Volume, by material and method

### Ir4Ga8B (I41/acd)
| source | value | notes |
|---|---|---|
| r2SCAN meta-GGA | 14.76 Å³/atom | calculated |
| lab | 14.76 Å³/atom | diffraction |

### TbB2C2 (P4/mbm)
| source | value | notes |
|---|---|---|
| r2SCAN meta-GGA | 10.26 Å³/atom | calculated |
| DFT (PBE) | 10.33 Å³/atom | calculated |
| lab | 10.29 Å³/atom | diffraction |

### YbBiGeO5 (Pbca)
| source | value | notes |
|---|---|---|
| r2SCAN meta-GGA | 13.79 Å³/atom | calculated |
| lab | 13.94 Å³/atom | 295 K, diffraction |

### (NH4)2SO3·H2O (P21/c)
| source | value | notes |
|---|---|---|
| r²SCAN+rVV10 | 8.91 Å³/atom | calculated |
| lab | 9.20 Å³/atom | diffraction |

### CeAgAs2 (P4/nmm)
| source | value | notes |
|---|---|---|
| r²SCAN+rVV10 | 21.33 Å³/atom | calculated |
| DFT (PBEsol) | 20.28 Å³/atom | calculated |
| r2SCAN meta-GGA | 21.4 Å³/atom | calculated |
| MACE-MPA-0 (machine-learned potential) | 21.59 Å³/atom | calculated |
| lab | 21.88 Å³/atom | diffraction |

### NH4MnPO4·H2O (Pmn21)
| source | value | notes |
|---|---|---|
| r²SCAN+U+rVV10 | 8.65 Å³/atom | calculated |
| lab | 8.80 Å³/atom | 2 K, diffraction |

### alpha-BiTaO4
| source | value | notes |
|---|---|---|
| DFT-LDA | 13.35 Å³/atom | calculated |
| HSE06 hybrid DFT | 13.89 Å³/atom | calculated |
| DFT (PBE) | 14.35 Å³/atom | calculated |
| r2SCAN meta-GGA | 13.87 Å³/atom | calculated |
| DFT (PBEsol) | 13.77 Å³/atom | calculated |
| lab | 13.72 Å³/atom | diffraction |

### ghiaraite (CaCl2·4H2O)
| source | value | notes |
|---|---|---|
| r²SCAN+rVV10 | 10.34 Å³/atom | calculated |
| lab | 11.03 Å³/atom | diffraction |

### Y3Au7Sn3 (P63/m)
| source | value | notes |
|---|---|---|
| r2SCAN meta-GGA | 21.26 Å³/atom | calculated |
| lab | 20.77 Å³/atom | 293 K, diffraction |

### Gd2Te4SO14 (P-1)
| source | value | notes |
|---|---|---|
| r2SCAN meta-GGA | 14.76 Å³/atom | calculated |
| lab | 14.42 Å³/atom | 100 K, diffraction |

### BaGd2CoO5 (Immm)
| source | value | notes |
|---|---|---|
| DFT (PBE) | 14.3 Å³/atom | calculated |
| r²SCAN+U | 14.27 Å³/atom | calculated |
| lab | 14.26 Å³/atom | diffraction |

### ErMn2O5 (Pbam)
| source | value | notes |
|---|---|---|
| HSE06 hybrid DFT | 10.67 Å³/atom | calculated |
| r2SCAN meta-GGA | 10.65 Å³/atom | calculated |
| r²SCAN+U | 10.75 Å³/atom | calculated |
| lab | 10.78 Å³/atom | diffraction |